First-principles data

defect chalcopyrite CdGa2S4 (I-4) | LDA | volume per atom 21.2 Å³ per atom [expt.: volume 22.37 Å³/atom (diffraction)]
Fe2Pd3Au (P4/mmm) | SevenNet-l3i5 (machine-learned potential) | elastic stiffness constant C44 57.17 GPa | Poisson's ratio (Hill) 0.382 | longitudinal wave speed c_L in a polycrystal 4.670 km s⁻¹ | transverse sound velocity v_t of the polycrystalline aggregate 2.044 km s⁻¹ | elastic-constant Debye temperature T_D 278.8 K
Ca3NAs (P63/mmc) | HSE06 | volume per atom 22.2 Å³ per atom [expt.: Ca3NAs (Pnma): volume 21.45 Å³/atom (diffraction)]
strontium silver selenide (SrAg2Se2) (P-3m1) | PET-MAD-S 1.6 (machine-learned potential) | incompressibility 50 GPa
Hf-Ti-Zn compound HfTiZn (P4/nmm) | PBEsol | average DOS within approximately ±0.2 eV of the Fermi level 1.246 states/eV per atom | polycrystalline shear modulus in the Voigt-Reuss-Hill approximation 22.85 GPa | aggregate Young's modulus Y (VRH) 64.06 GPa | elastic stiffness constant C11 124.8 GPa | elastic stiffness constant C12 108.0 GPa | elastic stiffness constant C13 91.38 GPa
Ta2GeSi3 (C2) | optB88-vdW (remark: doubtful: it includes the strain energy of another functional's geometry) | ΔE_f -0.20 eV atom⁻¹
MgPbP2O8 (C2/m) | WC (remark: doubtful: it includes the strain energy of another functional's geometry) | ΔE_f -1.96 eV atom⁻¹
Cu2CaGeS4 (I-42m) | PET-OMAD-S (machine-learned potential) | incompressibility 63 GPa
fluorite-type PtAl2 (Fm-3m) | HSE06 | volume per atom 17.2 Å³ per atom [expt.: volume 17.20 Å³/atom (diffraction)]
B3AlP3As (Amm2) | WC | volume per atom 14.3 Å³ per atom
Ga3PAsSb (C2221), on the lattice of Al3PAsSb | HSE06 | calculated bandgap 1.29 eV
indium gallium nitride (InGa3N4) (R3m) | HSE06 | a-axis lattice constant 3.262 Å | c 32.19 Å | calculated density 6.382 g/cc | mean nearest-neighbor separation 1.960 Å | shortest In–neighbor distance in the first coordination shell 2.077 Å | maximum distance from In to its first-shell neighbors 2.162 Å
Ba-Rh-Al compound BaRh3Al2 (P6/mmm), on the lattice of BaRh3Sn2 | r2SCAN | mean nearest-neighbor separation 2.792 Å | ⟨d_NN⟩ (Al site, 6-fold coordination) 2.651 Å
Co-Pt compound CoPt3 (C2/m) | HSE06 | average DOS within approximately ±0.2 eV of the Fermi level 0.484 states/eV per atom | electron spin polarization in an energy window around E_F -40.75 % | polycrystalline shear modulus in the Voigt-Reuss-Hill approximation 88.78 GPa | aggregate Young's modulus Y (VRH) 235.6 GPa | maximum local spin moment 2.469 μB | Poisson's ratio (Hill) 0.327 [expt.: CoPt3 (Cu3Au type, Pm-3m): ordered moment 1.64 μB (for Co, atomically ordered)]
potassium zinc antimonide (KZnSb) (F-43m) | HSE06 | calculated bandgap 0.00 eV
Y-V-Pt compound Y2VPt3 (R-3m) | PET-OMat-S (machine-learned potential) | elastic stiffness constant C44 47.04 GPa | Poisson's ratio (Hill) 0.295 | longitudinal wave speed c_L in a polycrystal 4.426 km s⁻¹ | transverse sound velocity v_t of the polycrystalline aggregate 2.386 km s⁻¹ | elastic-constant Debye temperature T_D 299.1 K
TiGeO4 (I-4m2), -2% biaxial strain in the (001) plane | PBEsol | min. optical phonon freq. at Γ (imag. as negative) 192.1 cm-1 | average lattice thermal conductivity at 300 K 17.22 W m-1 K-1 | lattice thermal conductivity κ_⊥ (normal to c) at 300 K 20.16 W m-1 K-1 | phonon thermal conductivity along the c-axis at 300 K 11.34 W m-1 K-1 | κ_l,avg (300 K, no isotope scattering) 17.46 W m-1 K-1
GdOCl (P4/nmm) | HSE06 (remark: without LO-TO splitting) | top zone-centre optical mode 574 cm-1
Al2TeSe4 (I4/m), at 1 GPa | DD-PBE0 | calculated bandgap 2.07 eV
lithium hafnium selenide (LiHfSe2) (P-3m1) | r2SCAN | calculated bandgap 0.00 eV
LaLiSTe (R-3m) | r2SCAN | min. optical phonon freq. at Γ (imag. as negative) 53.27 cm-1 | mean electronic dielectric constant ε_∞ 5.954 | direction-averaged n(0) 2.440 | optical anisotropy Δn (n_e − n_o) -0.035
barium molybdenum oxide (BaMoO4) (P21/m) | PBEsol (remark: doubtful) | effective mass of electrons 3.27 m₀
hafnium tantalum tungsten silicide (Hf4TaW3Si4) (I-42m), -2.25% biaxial strain in the (001) plane | mTASK (remark: doubtful) | average DOS within approximately ±0.4 eV of the Fermi level 0.375 states/eV per atom
francium lutetium silver bromide (Fr2LuAgBr6) (Fm-3m), +1.5% uniaxial strain along [110] | r2SCAN+D3(BJ)-ATM (remark: without LO-TO splitting) | top zone-centre optical mode 187 cm-1
rubidium lead sulfide (Rb2Pb2S3) (C2/m) | r2SCAN+SOC | ΔE_f -0.86 eV atom⁻¹
Nb2Pt (I4/mcm) | PET-OMat-S (machine-learned potential) | elastic stiffness constant C44 76.24 GPa | Poisson's ratio (Hill) 0.354 | longitudinal wave speed c_L in a polycrystal 4.986 km s⁻¹ | transverse sound velocity v_t of the polycrystalline aggregate 2.367 km s⁻¹ | elastic-constant Debye temperature T_D 303.5 K
SiS2 (P6322) | HSE06 | calculated minimum direct band gap 2.758 eV
Ag5InGe (P4/mmm) | WC | calculated bandgap 0.00 eV
hafnium nickel arsenide (HfNi2As2) (P-3m1) | vdW-DF-cx | ΔE_f -0.50 eV atom⁻¹
Ta-Au-Ni compound TaAuNi2 (I4/mmm) | PBEsol | incompressibility 233 GPa
BeIn2SiN4 (I-42m) | SevenNet-0 (machine-learned potential) | min. optical phonon freq. at Γ (imag. as negative) 139.5 cm-1
t-HfO2, +1.2% biaxial strain in the (100) plane | r2SCAN | calculated minimum direct band gap 5.286 eV [expt.: unstrained HfO2 (phase not stated): smallest direct gap 5.9 eV]